* thallium indium disulfide (space group R-3m, no. 166): hybrid DFT (HSE06) calculated minimum direct band gap 1.86 eV; vs lab value: TlInS2 (monoclinic layered, C2/c): smallest direct gap 2.28 eV (300 K, optical measurements)
* Y2Ag7O2IBr7Cl (space group I4mm, no. 107): DFT (r2SCAN) shear modulus 13 GPa, modulus of elasticity 36 GPa
* layered perovskite distrontium ruthenate (space group I4/mmm, no. 139): DFT (r2SCAN) density ρ 5.88 g/cc, energy relative to competing phases -11 meV per atom, crystal binding energy relative to isolated atoms 5.39 eV/atom, DOS at the Fermi level 0.22 per eV per atom; vs lab value: density 5.911 g/cm³ (K2NiF4 type)
* Y5ScN6 (space group C2/m, no. 12): hybrid DFT (HSE06) heat of formation -1.82 eV/atom
* ZrMo2N4 (space group Pnnm, no. 58): DFT (r2SCAN) density ρ 7.07 g/cc, crystal binding energy relative to isolated atoms 6.23 eV/atom, DOS at the Fermi level 0.024 per eV per atom
* Al6Ge5 (space group R-3c, no. 167): hybrid DFT (HSE06) 300 K lattice thermal conductivity (LTC) along a from the Peierls–Boltzmann equation using HSE06 6.07 W m-1 K-1, lattice thermal conductivity along the b axis at 300 K from the Boltzmann transport equation with HSE06 6.07 W m-1 K-1, c-axis κl at T = 300 K obtained by solving the BTE at the HSE06 level 7.03 W m-1 K-1, phonon MFP at 50% of cumulative κL at 300 K from the HSE06 Boltzmann transport equation 197.4 nm, average lattice thermal conductivity without isotope scattering at 300 K from the Boltzmann transport equation using HSE06 6.48 W m-1 K-1, 4-phonon to total scattering rate ratio τ_4ph⁻¹/τ_tot⁻¹ for heat-carrying modes at 300 K (HSE06) 9 %
* ScAu3 (space group I4/mmm): DFT (r2SCAN) heat of formation -0.64 eV/atom
* SiC3 (space group P42/nmc, no. 137): HSE06, on the structure from r²SCAN ion-clamped dielectric constant from the HSE06 hybrid functional 4.23
* PtWO4 (space group Cmmm, no. 65): r²SCAN+U magnetic moment 0.00 μB/atom
* ordered TaNb2Ga0.5Al1.5 (space group P21, no. 4): r²SCAN+rVV10 magnetic moment 0.00 μB/atom
* KLa2Ga3Ge5As4O2 (space group P2/m): Boltzmann equation in r²SCAN coherence fraction κC/(κP + κC) at 300 K from r2SCAN BTE calculations 4.63 %, r2SCAN anisotropy ratio (max/min) of the lattice thermal conductivity κL at 300 K 4.4, r2SCAN phonon thermal conductivity κph in the direction of poorest heat conduction at 300 K 2.03 W m-1 K-1, average frequency-normalised phonon broadening at 300 K at the r2SCAN level 1.0 %, average lattice thermal conductivity at 300 K from the Boltzmann transport equation with r2SCAN 6.37 W m-1 K-1
* Ba11InSb3As6 (space group Iba2, no. 45): DFT (r2SCAN) calculated bandgap 1.13 eV
* Ag2HgGeS4 (space group I-4): r²SCAN+rVV10 heat of formation -0.28 eV/atom
* Sr3La2O6 (space group C2/m, no. 12): hybrid DFT (HSE06) calculated bandgap 5.24 eV
* CoFe2TeSe2 (space group Pmmn): DFT (r2SCAN) magnetic moment 0.00 μB/atom
* Rb2LiFeF6 (space group Fm-3m, no. 225): DFT (r2SCAN) heat of formation -2.96 eV/atom
* Cr3Tc2C4 (space group R3m, no. 160): a learned potential, at 300 K with vibrations, on a structure that the potential relaxed and DFT didn't vibrationally corrected equilibrium volume at 300 K (machine learning interatomic potential) 9.39 Å³ per atom
* ZnCo3Te4 (space group P-43m, no. 215): DFT (r2SCAN) density ρ 5.79 g/cc, energy relative to competing phases 109 meV per atom, crystal binding energy relative to isolated atoms 3.22 eV/atom
* NaFePtO4 (space group P21/c, no. 14): r²SCAN+U density ρ 7.50 g/cc, energy relative to competing phases -24 meV per atom
* YBeTaO5 (space group C2/c), (10-2) surface: DFT (r2SCAN) ionization potential (IP) 7.60 eV
* PdPt7S8 (space group P-4, no. 81), (111) surface: DFT (r2SCAN) (remark: may be polar) surface energy per unit area 1.18 J/m²
* ordered Rb0.25K0.75TaO3 (space group P4/mmm, no. 123): DFT (r2SCAN) density ρ 7.23 g/cc, energy relative to competing phases 6 meV per atom, crystal binding energy relative to isolated atoms 6.36 eV/atom
* ordered Na2AlTa0.75Nb0.25O5 (space group P21/m, no. 11): DFT (r2SCAN) (remark: without LO-TO splitting) highest-frequency Γ mode without LO–TO splitting 925 cm^-1
* HfTaMoTc (space group F-43m, no. 216), spin-orbit: if heavy: the Boltzmann equation for a metal (on r²SCAN's electron-phonon coupling, with PBEsol's spin-orbit correction) phonon contribution to the electrical resistivity at 300 K 7.22 uOhm cm, minimum over directions of the phonon-limited resistivity ρ at 300 K (r2SCAN, with SOC correction if any) 7.22 uOhm cm, maximum-to-minimum directional resistivity ratio from r2SCAN with any spin-orbit coupling correction 1.00, electron mean free path λ at 300 K (r2SCAN, with any SOC correction) 10.3 nm, electron Drude lifetime τD at T = 300 K from r2SCAN, with spin–orbit correction if any 12.7 fs, ρ(300 K) for 8 nm × 8 nm wire (r2SCAN, SOC-corrected where applicable) 16.4 uOhm cm
* VZn2Al (space group P4/mmm, no. 123): DFT (r2SCAN) V/N 13.9 Å³ per atom
* Cd2PI (space group I-42d, no. 122): DFT (r2SCAN) magnetic moment 0.00 μB/atom
* InSb4Te7 (space group P-3m1, no. 164): r²SCAN+rVV10 width of the photon-energy range with indefinite permittivity 0.00 eV, metric chroma (C*) 4, L* 86, a* (+ red, − green) -1, color coordinate b* -4, lowest plasma energy Ep over electric-field directions 0.89 eV
* YMnCo4 (space group P63mc, no. 186), (10-10) surface: DFT (r2SCAN) work function 3.22 eV
* NdDyBiO4Br (space group P4mm, no. 99): DFT (r2SCAN) density ρ 7.63 g/cc, energy relative to competing phases 30 meV per atom
* NaLa2BiTeSe (space group P-3m1, no. 164), wavelength: 248: HSE06 with independent particles HSE06 absorption coefficient at 248 nm 92.75 per μm, ε∞ (HSE06-IPA) 9.14
* NaTaO2 (space group P63/mmc), (0001) surface: DFT (r2SCAN) work function 2.49 eV
* boron nitride (space group Amm2, no. 38): r²SCAN, Reuss's bound at 300 K r2SCAN-calculated K_Reuss at 300 K 240.9 GPa; vs lab value: BN (c-BN, F-43m): bulk modulus 398.6 GPa